{"compound": "Al₇F₁₇O₂", "space_group": "C2, No. 5", "method": "r²SCAN", "average volume per atom [Å^3/atom]": 9.7}
{"compound": "Sr3Ca2HgO6", "space_group": "C2/m", "system": "no spin", "method": "r²SCAN", "average volume per atom [Å^3/atom]": 15.5}
{"compound": "cobalt tin silicide (CoSnSi₂)", "space_group": "Pmmn, No. 59", "method": "r²SCAN", "average volume per atom [Å^3/atom]": 16.1}
{"compound": "Fe-Ni compound FeNi₃", "space_group": "I4/mmm, No. 139", "method": "r²SCAN", "average volume per atom [Å^3/atom]": 10.8, "expt.": "FeNi3 (Pm-3m): volume 11.14 Å³/atom (diffraction)"}
{"compound": "VOF", "space_group": "Pna21", "method": "r²SCAN+U", "average volume per atom [Å^3/atom]": 10.8}
{"compound": "InGa2AlO6", "space_group": "P21/c", "method": "r²SCAN", "average volume per atom [Å^3/atom]": 11.1}
{"compound": "Nb2S5", "space_group": "P21/m", "method": "r²SCAN+rVV10", "average volume per atom [Å^3/atom]": 19.5}
{"compound": "manganese nickel silicide (Mn₃Ni₂₄Si₅)", "space_group": "Pm3̄m, No. 221", "method": "r²SCAN", "average volume per atom [Å^3/atom]": 10.7}
{"compound": "manganese molybdenum nitride (Mn₃MoN₄)", "space_group": "P6₃/mmc, No. 194", "method": "r²SCAN", "average volume per atom [Å^3/atom]": 9.6}
{"compound": "barium boride (BaB₂)", "space_group": "P6₃/mmc, No. 194", "method": "r²SCAN", "average volume per atom [Å^3/atom]": 23.4}
{"compound": "cobalt vanadium nitride (CoVN₂)", "space_group": "Pna2₁, No. 33", "method": "r²SCAN", "average volume per atom [Å^3/atom]": 10.7}
{"compound": "manganese tantalum nitride (Mn₃TaN₄)", "space_group": "P4̄3m, No. 215", "method": "r²SCAN", "average volume per atom [Å^3/atom]": 12.3}